SnZnSSe (space group R3m) was studied in PBEsol, where its computed minimum vertical band gap equals 0.968 eV.

Within LDA, InGa3Te4 (space group P3m1) is found to have an elastic stiffness coefficient c33 of 32.99 GPa and an elastic stiffness coefficient c44 of 9.25 GPa.

Within MACE-MPA-0 (machine-learned potential), ordered Hf₀.₇₅Zr₀.₂₅O₂ (space group Amm2) (+1% [001] uniaxial strain) is found to have an E(ε) − E(0) of 0.883 meV atom⁻¹ and an axial stress under uniaxial loading (tensile positive) of 2.440 GPa.

Within PBE, V₆PtSi (space group Pm-3) (-1.5% (001) biaxial strain) is found to have a theoretical density of 8.296 g/cc, a ⟨dNN⟩ of 2.393 angstrom, a minimum first-shell distance around Si of 2.613 angstrom, a first-shell Si bond distance (max.) of 2.662 angstrom and an out-of-plane strain ε⊥ for the (001) orientation of 1.183 %.

RbFeB₃O₆ (space group P-1) was studied in PBE+U, where its magnetic moment per atom equals 0.4 μ_B/atom.

γ-gallium selenide (-1% (0001) biaxial strain) was studied in PBE+D3(BJ), where its cell volume per atom equals 24 Å3/atom. When unstrained GaSe (P63/mmc) is measured, the volume is 24.24 Å³/atom (diffraction).

Within EAM (force field), alpha-Zr (space group P63/mmc) (+1% biaxial strain in the (10-10) plane) is found to have a cell volume per atom of 24 Å3/atom. In experiments on unstrained Zr (P63/mmc), the volume is 23.28 Å³/atom (diffraction).

Within PET-MAD-S 1.6 (machine-learned potential), Ba₂ScTaO₆ (space group Amm2) (+1% [010] uniaxial strain) is found to have a cell volume per atom of 14 Å3/atom.

Within PBEsol, ScTaInAs (space group Pmmn) is found to have a computed band gap of 0.0 eV.

Within PET-OMat-S (machine-learned potential), a free-standing 2D crystal of Hf₂ZrSnSe₈ (-0.5% equibiaxial in-plane strain) is found to have an E(ε) − E(0) of 0.481 meV atom⁻¹ and a mean normal membrane stress (tension positive) of -0.371 N/m.

Within AM05, Sr₂Cu₅Cd₅ (space group P-6m2) (remark: doubtful) is found to have a N(E) within ~0.4 eV of EF of 0.459 states/eV per atom.

Within PBE, Zr₃Si₃N₈ (space group Pm) is found to have an average Zr-site bond length (4 nearest neighbors) of 2.054 angstrom.

MgGePb₂N₄ (space group Fmm2) was studied in optB88-vdW, where its N(E) within ~0.4 eV of EF equals 0.353 states/eV per atom and its total energy with respect to the I-4-ordered phase equals 52.91 meV atom⁻¹.

Within SevenNet-0 (machine-learned potential), Sn5C4Ge (space group R3m) (at 2.5 GPa) is found to have a cell volume per atom of 18 Å3/atom.

Hf2W2AlC3 (space group P-3m1) (-1.5% biaxial strain in the (0001) plane) was studied in r2SCAN, where its N(E) within ~0.4 eV of EF equals 0.320 states/eV per atom, its E(ε) − E(0) equals 8.652 meV atom⁻¹ and its mean biaxial stress (tension positive) equals -7.235 GPa.

Within PBE, Hf₂TaNbC₄ (space group P4mm) (remark: doubtful) is found to have a total energy with respect to the P4/mmm-ordered phase of 8.394 meV atom⁻¹.